Calculated properties

cubic Na$_{3}$SbSe$_{4}$, at 3 GPa
functional: CHGNet 0.3.0 (machine-learned potential)
volume: 22.7 Å³/atom
lab value: Na3SbSe4 (I-43m) at ambient pressure: volume 26.38 Å³/atom (diffraction)

MgSrSCl$_{2}$ (P2/m)
functional: rVV10
volume: 24.8 Å³/atom

SiO$_{2}$ (P6$_{2}$22), uniaxially strained by +1.6% along [0001]
functional: PET-OMat-S+D3(BJ) (machine-learned potential)
volume: 13.9 Å³/atom
lab value: unstrained SiO2 (P6222): volume 13.23 Å³/atom (diffraction)

ZrTaCSn (P6$_{3}$mc)
functional: DFT (r2SCAN)
volume: 16.7 Å³/atom

Cu$_{6}$Ni$_{6}$Ag$_{2}$Co (Fmm2)
functional: EAM (force field)
volume: 12.3 Å³/atom

Hg2Cd5S7 (I-4m2)
functional: hybrid DFT (HSE06)
volume: 25.6 Å³/atom

Co$_{7}$Rh (Fm-3m)
functional: BEEF-vdW
volume: 11.6 Å³/atom

CoIr$_{2}$Zr (P4/mmm), biaxial ε$_{∥}$ = -2.4%, (100) plane
functional: DFT (PBEsol)
volume: 14.0 Å³/atom

In$_{5}$Ag (I4/mcm), at 1 GPa
functional: hybrid DFT (HSE06)
volume: 24.7 Å³/atom

NbTiVS$_{6}$ (Cm), uniaxially strained by -0.75% along [010]
functional: rev-vdW-DF2
volume: 18.3 Å³/atom

ZrNbTi2V2Ru2 (P-4m2)
functional: DFT (PBEsol)
volume: 15.3 Å³/atom

Au$_{3}$AlO$_{6}$ (C2/m), uniaxially strained by +0.5% along [010]
functional: hybrid DFT (HSE06)
remark: doubtful: two programs disagree under PBEsol
volume: 12.3 Å³/atom